First-principles data

* silver copper sulfide (Cmcm): r2SCAN calculated largest eigenvalue gap in the neighborhood of the Fermi level 0.441 eV, calculated HOMO-LUMO gap 0.441 eV; vs measured: AgCuS (room-temperature orthorhombic (beta), Cmc21): band gap = 0.9 eV (optical diffuse reflectance)
* In3P2As (I-4m2): PBE0@PBE calculated largest eigenvalue gap in the neighborhood of the Fermi level 1.790 eV, calculated HOMO-LUMO gap 1.790 eV
* ordered W₀.₅Mo₀.₅STe (P6̄m2), neutral interstitial hydrogen atom, supercell size: 24 atoms: optB86b-vdW calculated largest eigenvalue gap in the neighborhood of the Fermi level 0.409 eV, calculated HOMO-LUMO gap 0.000 eV
* LiNbO3-type zinc metatitanate, aluminum at the zinc position, x_Al = 25%: PBEsol calculated largest eigenvalue gap in the neighborhood of the Fermi level 2.892 eV, calculated HOMO-LUMO gap 0.000 eV; vs measured: undoped ZnTiO3 (R-3): band gap = 3.1 eV